First-principles data

## ScAsS₃ [No. 62]
r²SCAN+rVV10, from the elastic constants results
polycrystalline longitudinal sound velocity: 3.90 km s⁻¹
polycrystalline shear wave velocity v_s: 2.62 km s⁻¹
Debye temperature (T_D) derived from the elastic tensor: 292 K

## Ga2Se3 [C2/m]
r²SCANh results
calculated band-gap energy: 0.3 eV
lab value: Ga2Se3 (β, Cc): band gap 1.98 eV (300 K, indirect, optical absorption)

## Y₂O₃ [No. 167], temperature: 300
HSE results
κ_L along the highest-κ_L direction (BTE, HSE06, 300 K): 13.35 W/mK
mean lattice contribution to the thermal conductivity at 300 K with all elements monoisotopic (Boltzmann equation, HSE06): 13.07 W/mK
τ_4ph⁻¹/τ_tot⁻¹ for heat-carrying phonons at T = 300 K (HSE06, Boltzmann equation): 3.0 %
MFP below which phonons contribute 50% of κ_lat at 300 K (HSE06, BTE): 95.4 nm
κ_lat (a axis, 300 K, HSE06 BTE): 13.35 W/mK
HSE06 phonon thermal conductivity in the b direction at 300 K from Boltzmann transport theory: 13.35 W/mK
lab value: Y2O3 (Ia-3): thermal conductivity 12.8 W/(m K) (295 K)

## Ti₇O₈N₃ [No. 12]
r²SCAN, for the best-conducting or the mean polarisation results
first plasmon energy E_p (best-conducting or mean polarisation): 1.77 eV